First-principles data

PET-MAD-S 1.6 (machine-learned potential) run on AlNb6Sb (space group Pm-3, cubic), +1.5% uniaxial deformation along [111], cell otherwise fixed finished: elastic strain energy = 2.594 meV atom⁻¹, applied uniaxial stress (σ > 0 for tension) = 3.096 GPa
GGA-PBE run on Ti2YScO6 (space group P3m1), at 6 GPa finished: a = 3.399 Å, unit-cell parameter c = 10.97 Å, density = 4.927 g/cm3, avg. NN distance rNN = 2.097 Å, distance from titanium to the closest atom in its first coordination shell = 1.996 Å, d_max from Ti to its first coordination shell = 2.055 Å
GGA-PBEsol run on GaInO3 (space group R3c, rhombohedral) finished: effective mass of electrons = 0.18 m_e
PET-MAD-S 1.6 (machine-learned potential) run on CdSiAs2 (space group R3m, rhombohedral) finished: ΔHf = -0.03 eV atom⁻¹ [experiment: CdSiAs2 (I-42d): formation enthalpy -74.5 kJ/mol]
LDA run on Ga3ScO6 (space group R3, rhombohedral) (remark: doubtful: it includes the strain energy of another functional's geometry) finished: ΔHf = -2.53 eV atom⁻¹
GGA-PBE run on Eu2OTe (space group R-3m, rhombohedral), +2.4% axial strain in the [11-20] direction finished: magnetic moment per atom = 3.50 Bohr magnetons per atom
PET-OMAD-S (machine-learned potential) run on NbTi7N8 (space group C2/m, monoclinic), -2% axial strain in the [100] direction finished: elastic strain energy = 3.688 meV atom⁻¹, applied uniaxial stress (σ > 0 for tension) = -6.198 GPa
GGA-PBE run on ordered Ta0.5Nb0.5C (space group P-6m2, hexagonal) finished: a = 3.108 Å, unit-cell parameter c = 5.353 Å, density = 11.04 g/cm3, avg. NN distance rNN = 2.239 Å
GGA-PBEsol run on NiBaS2 (space group P4/nmm, tetragonal), -2% axial strain in the [110] direction finished: mean strain normal to the load axis = 0.387 %
r²SCAN+rVV10 run on SnMgSeTe (space group P-6m2, hexagonal) finished: density = 4.099 g/cm3, avg. NN distance rNN = 2.724 Å, a = 4.485 Å, unit-cell parameter c = 16.26 Å, Mg-site bond length averaged over the 3 nearest neighbours = 2.697 Å
GGA-PBEsol run on Sr2AgO6I (space group Fm-3m) finished: bulk modulus K = 112 GPa
PET-OMat-S (machine-learned potential) run on HgPSe2 (space group R-3m, rhombohedral) finished: lowest optical-branch frequency at the BZ center (negative for an imaginary mode) = 42.45 cm⁻¹
LDA run on GaIn3Se3S (space group P3m1, trigonal) finished: calculated smallest direct gap = 0.258 eV
revPBE+D3(BJ) run on chalcopyrite GaCuTe2 finished: calculated band gap = 0.46 eV [experiment: band gap 1.23 eV (chalcopyrite)]
vdW-DF-cx run on BeCd2S3 (space group P3m1, trigonal) finished: calculated smallest direct gap = 1.501 eV
SevenNet-l3i5 (machine-learned potential) run on NbTi2Sr3O9 (space group P4/mmm, tetragonal) (remark: without LO-TO splitting) finished: top zone-centre optical mode = 612 cm⁻¹
rSCAN run on L10 CuNi finished: average vF = 3.296 10⁵ m/s
HSE06 run on VMoO5 (space group P4/n), -1.2% biaxial strain in the (001) plane finished: maximum local spin moment = 1.000 Bohr magnetons [experiment: unstrained VMoO5 (P4/n): ordered moment 0.41 μB (for V, 2 K, neutron powder diffraction)]
r²SCAN run on Sc3InN4 (space group Cmmm) finished: harmonic mean of the directional hole effective masses = 0.439 m_e
MACE-MPA-0+D3(BJ) (machine-learned potential) run on TiZrMg4O8 (space group C2/m, monoclinic), +3% axial strain in the [001] direction finished: volume per atom = 11.5 Å³/atom
r²SCAN run on Ni2SrNaF7 (space group Imma, orthorhombic) finished: maximum local spin moment = 1.760 Bohr magnetons
r²SCAN run on TiFe3Li3O8 (space group R-3m, rhombohedral) finished: magnetic moment per atom = 0.33 Bohr magnetons per atom
MEAM (force field) run on Al7Ni (space group I4/mmm, tetragonal) finished: volume per atom = 15.2 Å³/atom
LDA run on Pb2ZrSnO6 (space group P4mm) finished: harmonic mean of the directional hole effective masses = 0.861 m_e